indium gallium aluminum nitride InGa$_5$Al$_2$N$_8$ (space group #111) by PBEsol -> V/N 11.6 Å3/atom
potassium copper chloride KCuCl$_3$ (space group #221) by SevenNet-l3i5 (machine-learned potential) -> V/N 22.8 Å3/atom [experiment: KCuCl3 (P21/c): volume 24.06 Å³/atom (diffraction)]
SC16 GaAs, at a pressure of 3 GPa by GFN1-xTB (tight binding) -> V/N 21.0 Å3/atom [experiment: GaAs (F-43m) at ambient pressure: volume 22.59 Å³/atom (diffraction)]
Ga$_2$NP (space group #115), -3.6% strain applied along the [100] axis by PBE -> V/N 15.7 Å3/atom
NaLi$_3$Ta$_2$Nb$_2$O$_{12}$ (space group #8), (001)-plane biaxial strain: +1.5% by CHGNet 0.3.0+D3(BJ) (machine-learned potential) -> V/N 15.1 Å3/atom
lanthanum iron aluminum oxide La$_3$FeAl$_2$O$_9$ (space group #123) by MACE-MPA-0 (machine-learned potential) -> V/N 11.5 Å3/atom
Ge$_4$SSe$_2$Te (space group #6), ordering with Pm symmetry, 67% of pairs unlike by r2SCAN+rVV10 -> V/N 24.2 Å3/atom
Ba$_3$Mg$_2$Bi$_3$ intermetallic (space group #115) by PBE -> V/N 40.1 Å3/atom
BiSbSe$_3$ (space group #160), (0001)-plane biaxial strain: +1% by PBE+D3(BJ) -> V/N 27.5 Å3/atom
Ca$_3$Ag$_3$PSb$_2$ (space group #174) by PBEsol -> V/N 22.2 Å3/atom
Pb5SeTe4 (space group R-3m) by PBEsol -> V/N 32.4 Å3/atom
quartz (SiO$_2$) (space group #152), (11-20)-plane biaxial strain: +2% by PET-OMat-S (machine-learned potential) -> V/N 13.8 Å3/atom [experiment: unstrained SiO2 (P3221): volume 12.55 Å³/atom (diffraction)]
PtHg$_4$ intermetallic (space group #229) by PBEsol -> V/N 24.4 Å3/atom [experiment: volume 23.67 Å³/atom (diffraction)]
Ge2Sn (space group P-3m1) by GFN1-xTB (tight binding) -> V/N 27.0 Å3/atom
tantalum vanadium oxide Ta$_3$VO$_{10}$ (space group #6), (001)-plane biaxial strain: +2% by SevenNet-0 (machine-learned potential) -> V/N 14.1 Å3/atom
Na$_3$F$_2$Cl (space group #12) by PET-MAD-S 1.6 (machine-learned potential) -> V/N 15.4 Å3/atom
titanium iridium platinum silicide TiIr$_2$PtSi$_4$ (space group #6) by PBEsol -> V/N 14.8 Å3/atom
alpha-Zn3P2 (space group P42/nmc), -3% uniaxial strain along [110] by MACE-MPA-0+D3(BJ) (machine-learned potential) -> V/N 17.9 Å3/atom [experiment: unstrained Zn3P2 (P42/nmc): volume 18.59 Å³/atom (diffraction)]
Fe2O3 (space group R-3c), +1% uniaxial strain along [1-100] by CHGNet 0.3.0 (machine-learned potential) -> V/N 10.7 Å3/atom [experiment: unstrained Fe2O3 (R-3c): volume 10.06 Å³/atom (diffraction)]
Sb2Se3 (space group Immm) by PET-MAD-S 1.6 (machine-learned potential) -> V/N 26.9 Å3/atom [experiment: Sb2Se3 (Pnma): volume 27.09 Å³/atom (diffraction)]
Ag$_2$HN (space group #160) by PET-MAD-S 1.6 (machine-learned potential) -> V/N 13.2 Å3/atom
calcium silver iron fluoride CaAgFeF$_6$ (space group #163) by PBE+U -> V/N 14.9 Å3/atom
mercury bromide HgBr (space group #139) by LDA -> V/N 27.8 Å3/atom [experiment: volume 30.00 Å³/atom (diffraction)]
AgSr$_2$CBr (space group #123) by PBE -> V/N 25.8 Å3/atom
GaBP$_2$ (space group #24) by PET-OMat-S (machine-learned potential) -> V/N 15.8 Å3/atom
cubic pyrochlore Bi$_2$Ti$_2$O$_7$ by PBEsol -> V/N 12.4 Å3/atom
RbAgAu6S4 (space group Cm), +2% uniaxial strain along [010] by PBE -> V/N 28.2 Å3/atom
gallium aluminum oxide GaAlO$_3$ (space group #148), at a pressure of 8 GPa by PET-OMAD-S (machine-learned potential) -> V/N 8.8 Å3/atom
Nb$_2$SeC (space group #44) by PBEsol -> V/N 14.2 Å3/atom
KTaO3 (space group Amm2) by SevenNet-l3i5 (machine-learned potential) -> V/N 13.1 Å3/atom [experiment: KTaO3 (Pm-3m): volume 12.69 Å³/atom (298 K, diffraction)]
beta-CrPO$_4$ (space group #63) by PBEsol (remark: not the ground state) -> V/N 10.2 Å3/atom [experiment: CrPO4 (Imma): volume 11.74 Å³/atom (diffraction)]
HfMoTi intermetallic (space group #62), at a pressure of 10 GPa by PBE -> V/N 17.1 Å3/atom